{"compound": "TmRhSn", "space_group": "P-62m", "method": "r²SCAN", "formation energy [eV/atom]": -0.98}
{"compound": "pyrostilpnite (silver thioantimonite)", "method": "HSE", "computed least direct gap [eV]": 2.34, "computed band gap with spin-orbit coupling [eV]": 2.28, "measured": "Ag3SbS3 (pyrargyrite, R3c): band gap = 1.84 eV (powder, diffuse reflectance spectroscopy)"}
{"compound": "Na18MnV5Cl36 (sodium manganese vanadium chloride)", "space_group": "P2", "method": "HSE", "remark": "the magnetic order is undecided", "largest atomic moment [μB]": 3.75, "magnetisation [T]": 0.10, "lead of parallel spins over the best other order [meV per magnetic atom]": 0.0}
{"compound": "EuZn7V16O48 (europium zinc vanadium oxide)", "space_group": "C2/m", "method": "r²SCAN", "bulk modulus [GPa]": 68}